First-principles data

With PBE, we obtain for tetragonal MnCuAs a volume of 14.5 Å³ per atom.
With r2SCAN+rVV10, we obtain for TaNbO2Cl4 (space group C2) a volume of 20.0 Å³ per atom.
With r2SCAN+rVV10, we obtain for Cs2CuHCl6 (space group C2/m) a volume of 26.9 Å³ per atom.
With r2SCAN, we obtain for filled skutterudite ThRu4P12 a volume of 15.5 Å³ per atom.
Calculations on ThAg2Hg (space group Fm-3m, cubic) with PBEsol yield a volume of 21.6 Å³ per atom.
With r2SCAN, we obtain for NaYTl2 (space group P4/mmm, tetragonal) a volume of 26.4 Å³ per atom.
Calculations on Pt3O6(NO2)(NO3) (space group P312, trigonal) with r2SCAN+D4 yield a volume of 13.7 Å³ per atom.
With r2SCAN, we obtain for AgF (space group P63/mmc, hexagonal) a volume of 14.2 Å³ per atom. Measurements on AgF (Fm-3m) find a volume of 14.89 Å³/atom (diffraction).
With r2SCAN, we obtain for Ru2Al2Si (space group P-3m1, trigonal) a volume of 14.8 Å³ per atom.
Calculations on Pt3PbP (space group P4mm, tetragonal) with r2SCAN yield a volume of 18.4 Å³ per atom.
With r2SCAN+U, we obtain for FeO (space group C2/c, monoclinic) a volume of 10.3 Å³ per atom. Experimentally, FeO (R-3m) has a volume of 10.07 Å³/atom (8 K, diffraction).
With r2SCAN+rVV10, we obtain for Bi3O2S2Cl (space group I4mm, tetragonal) a volume of 20.9 Å³ per atom.
Calculations on NO2Cl (space group P21, monoclinic) with optB86b-vdW yield a volume of 18.1 Å³ per atom.
Calculations on TiMnGe (space group Pnma, orthorhombic) with r2SCAN yield a volume of 15.1 Å³ per atom.
Calculations on TiTaB4 (space group Immm, orthorhombic) with r2SCAN yield a volume of 8.8 Å³ per atom.
Calculations on Na3LiWO5 (space group P-1, triclinic) with r2SCAN yield a volume of 11.3 Å³ per atom.
With r2SCAN+rVV10, we obtain for NaLiAs2Se4 (space group Pc, monoclinic) a volume of 23.9 Å³ per atom.
Calculations on CsKZrF6 (space group F-43m, cubic) with r2SCAN yield a volume of 22.0 Å³ per atom.
With r2SCAN, we obtain for Ca2Pt3Ge (space group R-3m, rhombohedral) a volume of 18.4 Å³ per atom.
Calculations on Bi2Se3 (space group R-3c, rhombohedral) with r2SCAN yield a volume of 31.5 Å³ per atom. In the lab, Bi2Se3 (R-3m) shows a volume of 28.38 Å³/atom (diffraction).
Calculations on La3NiN (space group Cmcm, orthorhombic) with r2SCAN yield a volume of 23.8 Å³ per atom.
With r2SCAN, we obtain for Pd5GaBi (space group P4/mmm, tetragonal) a volume of 16.8 Å³ per atom.
With r2SCAN+rVV10, we obtain for Na3PS4 (space group Pmn21, orthorhombic) a volume of 25.4 Å³ per atom. Measurements on Na3PS4 (P-421c) find a volume of 21.44 Å³/atom (300 K, diffraction).
Calculations on Nd2Ti3O9 (space group Pnma, orthorhombic) with r2SCAN yield a volume of 12.2 Å³ per atom.